Computed values

Hf9Se2S16 (C2/m, #12), intermediate defect pair | PET-OMat-S (machine-learned potential) (remark: doubtful: it includes the strain energy of another functional's geometry) | pair interaction energy E_int (negative values indicate attraction) -0.006 eV
SrCa4S5 (C2/m), (100) surface, 17.5 Å film | PBEsol+D3(BJ) | E_vac − E_VBM 4.47 eV
NbCuSn (Pnma, #62) | DFT-PBEsol | lowest zone-center optical phonon frequency (negative if imaginary) 73.09 1/cm
RuRh4 (R-3m, #166), (10-11) facet, 9.2 Å thick layer | DFT-PBEsol | DOS within ~0.2 eV of EF 1.411 states/eV per atom
CaYAuSn (F-43m, #216), (110) facet, 10.3 Å thick layer | DFT-PBEsol (remark: doubtful) | DOS within ~0.2 eV of EF 0.318 states/eV per atom
Sr2Ag2In (C2/c, #15) | DFT-PBEsol | DOS within ~0.2 eV of EF 0.618 states/eV per atom | GH 16.47 GPa | Hill-averaged Young's modulus 43.62 GPa | Poisson's ratio (Voigt–Reuss–Hill average) 0.325 | polycrystalline longitudinal sound velocity 3.208 km s⁻¹ | S-wave velocity of the polycrystalline material 1.635 km s⁻¹
ordered Sc2AgIn0.5Al0.5 (R-3m, #166), neutral antisite In on the Ag sublattice (InAg), 32-atom supercell, referenced to the pure elements | DFT-PBEsol | ΔEf -0.30 eV
Sc2Al (P6_3/mmc, #194), Ga replacing Al (GaAl), substitution level 1/12 | SCAN (remark: doubtful: it includes the strain energy of another functional's geometry) | energy of substitution -0.55 eV
YCr2O6 (P-31m, #162), (11-20) facet, 9.8 Å thick layer | DFT-PBEsol | surface energy σ 0.54 J m⁻²
NpOS (P4/nmm, #129), neutral O vacancy (VO), 24-atom supercell, referenced to the pure elements | MACE-MPA-0 (machine-learned potential) | ΔEf 4.28 eV
Mn2CoGe (F-43m), Pd substituting for Co, 1 in 8 | DFT (r2SCAN) (remark: doubtful: the cells may be in different spin or electronic states, so their differences needn't come from the stated change) | DOS within ~0.4 eV of EF 0.531 states/eV per atom | spin polarization ratio near the Fermi energy -10.91 % | total magnetic moment per cell 55.66 μB | maximum local spin moment 3.760 μB
AgInS2 (Pmn21), (100) surface, 6.2 Å film | hybrid DFT (HSE06) (remark: doubtful: it includes the strain energy of another functional's geometry) | surface energy σ 0.31 J m⁻²
HfCo4Ge6 (I-42m), (100) surface, 9.2 Å film | r2SCAN+rVV10 | DOS within ~0.2 eV of EF 0.610 states/eV per atom
LuLaO2 (R-3m, #166), (11-20) facet, 10.1 Å thick layer | hybrid DFT (HSE06) | E_vac − EF 2.91 eV
Ba2PoMnO6 (Fm-3m, #225), (110) facet, 5.8 Å thick layer | DFT-PBEsol (remark: not the ground state) | total magnetic moment per atom 0.30 μ_B/atom
SrGeSe3 (C2/m, #12), neutral Sr vacancy (VSr), 30-site supercell | DFT (r2SCAN) | total magnetic moment per cell 2.001 μB | maximum local spin moment 0.207 μB
AgCu2Al4 (I4mm, #107), Zn replacing Cu (ZnCu) (next to 8 Al and 4 Cu), substitution level 1/10 | hybrid DFT (HSE06) | DOS within ~0.4 eV of EF 0.286 states/eV per atom
TiNiAl6 (C2/m, #12), (010) facet, 3.9 Å thick layer | DFT-PBEsol | total magnetic moment per atom 0.14 μ_B/atom
RhCu5 (C2/m, #12) | DFT (r2SCAN) | minimum nearest-neighbour distance 2.517 Å
211 MAX phase V2AlC, Ge replacing Al (Ge_Al), substitution level 1/8 | hybrid DFT (HSE06) | DOS within ~0.4 eV of EF 0.393 states/eV per atom
Hf2PtGa2 (C2/m, #12) | r2SCAN+SOC | DOS within ~0.2 eV of EF 0.629 states/eV per atom
GdAlO3 (Imma, #74), neutral O vacancy (VO) (5-fold site), 40-site supercell | DFT (r2SCAN) | calculated widest band gap in the vicinity of the Fermi level 2.556 eV | calculated occupied-unoccupied gap 1.539 eV; vs expt.: undoped GdAlO3 (Pnma): optical gap 7.08 eV (host exciton energy)
Y6Al2O (Fm-3m, #225) | hybrid DFT (HSE06) | DOS within ~0.2 eV of EF 0.726 states/eV per atom
Heusler ScCu2Ga (Fm-3m, #225), Hf replacing Sc (HfSc), substitution level 1/8 | hybrid DFT (HSE06) | energy of substitution 0.33 eV